First-principles data

Formula, Space group, Case, Functional, Remark, Result, experiment
MoTaW₂, P4/mmm, -, r2SCAN, -, E_form -0.08 eV per atom, -
barium monosilicide (BaSi), Cmcm, -, r2SCAN, doubtful, average Fermi velocity 2.821 10⁵ m/s, -
vanadium monophosphide (VP), P6₃/mmc, -, LDA, -, volume 13.1 A^3/atom, -
alpha-Zr₂N₂S, -, +3% biaxial strain in the (0001) plane, r2SCAN, -, volume 15.1 A^3/atom, unstrained Zr2N2S (P-3m1): volume 14.43 Å³/atom (diffraction)